Calculated properties

Crystal, Space group, Case, Method, Remark, Result, measured
LaHfAs2, #166, -, HSE06 hybrid DFT, without LO-TO splitting, maximum zone-center phonon frequency (no LO-TO splitting) 208 1/cm, -
WZ gallium(III) arsenide, -, +2.25% shear strain between [0001] and [11-20], DFT (PBEsol), -, strain energy per atom 1.232 meV/atom; σ_shear 0.774 GPa, -
Ba2CuAuO4, #123, -, r2SCAN meta-GGA, -, E_f -1.75 eV atom⁻¹, -
Zr5ScC3, #8, -, r2SCAN+rVV10, -, V/N 17.2 A^3/atom, -
Zr3Ti2Ag, #123, -, PBEsol+DMFT, -, theoretical band gap E_g 0.00 eV, -
In2Ga4AlN7, #44, -, BEEF-vdW, doubtful: it includes the strain energy of another functional's geometry, E_f -0.36 eV atom⁻¹, -
SnCl3, R-3, -, HSE06+D3, -, theoretical smallest direct gap 3.991 eV, -
Ga3AlPBi3, Pmm2, -, PET-OMAD-S (machine-learned potential), -, E_f 0.00 eV atom⁻¹, -
Co2NiCu3Sn6, #148, -, DFT (PBEsol), -, bulk modulus K 114 GPa, -
Rb2YGaBr6, #148, -, DD-r2SCANH, -, theoretical smallest direct gap 5.418 eV, -
ZrAg5, #123, -, DFT (PBEsol), -, V/N 17.4 A^3/atom, -
CdV4GaC2, P-6m2, -, DFT-LDA, -, E_f -0.47 eV atom⁻¹, -
NbW4MoC6, #187, -, PET-OMat-S (machine-learned potential), -, V/N 10.7 A^3/atom, -
Ti6NbMoGe4, #12, -, PET-OMat-S (machine-learned potential), -, frequency of the lowest Γ-point optical mode (negative values denote imaginary frequencies) 96.78 1/cm, -
Ti4Co3Cu, #47, +1.5% shear strain between [100] and [010], EAM (force field), -, strain energy per atom 0.870 meV/atom; σ_shear 1.298 GPa, -
Ga2InNSb2, Imm2, -, PET-MAD-S 1.6 (machine-learned potential), -, VRH shear modulus G 33.33 GPa; isotropic Young's modulus in the Voigt–Reuss–Hill (VRH) scheme 85.16 GPa; polycrystalline Poisson's ratio ν (Hill average) 0.277; polycrystalline P-wave velocity 4.234 km/s; polycrystalline transverse sound velocity 2.350 km/s; elastic-constant Debye temperature T_D 272.2 K, -
In3GaTeS3, #6, "+1.5% biaxial strain in the (001) plane, other dimensions held", r2SCAN meta-GGA, -, frequency of the lowest Γ-point optical mode (negative values denote imaginary frequencies) 42.99 1/cm; mean electronic dielectric constant ε_∞ 8.903; n_∞ (orientational average) 2.984, -
Pt5In, #189, -0.8% biaxial strain in the (0001) plane, r2SCAN+SOC, -, V/N 15.9 A^3/atom, -
chalcopyrite cadmium germanium arsenide, #122, +3.6% shear strain between [001] and [110], SOGGA, -, strain energy per atom 3.819 meV/atom; σ_shear 1.374 GPa, -
PbHg2ZnTe4, P3m1, -, DFT-LDA, -, V/N 34.2 A^3/atom, -
InAl4N5, Imm2, -3% biaxial strain in the (001) plane, HSE06 hybrid DFT, -, theoretical band gap E_g 3.43 eV, "Al0.8In0.2N (alloy, P63mc): band gap = 4.44 eV (film, in the basal plane, 300 K, spectroscopic ellipsometry)"
silicon dioxide, #9, -0.8% biaxial strain in the (010) plane, r2SCAN meta-GGA, -, distance from silicon to the furthest atom in its first coordination sphere 1.615 angstrom, -
YMnSi, P4/nmm, on the lattice of LaMnSi, HSEsol, -, theoretical band gap E_g 0.00 eV, -
BeCdSi2Bi4, I-4, -, r2SCAN meta-GGA, -, mass per unit volume 6.923 g/cm³; nearest-neighbor distance averaged over all atoms 2.638 angstrom; unit-cell parameter a 6.260 angstrom; unit cell dimension c 12.41 angstrom; average of the 4 shortest interatomic distances from the Si site 2.708 angstrom, -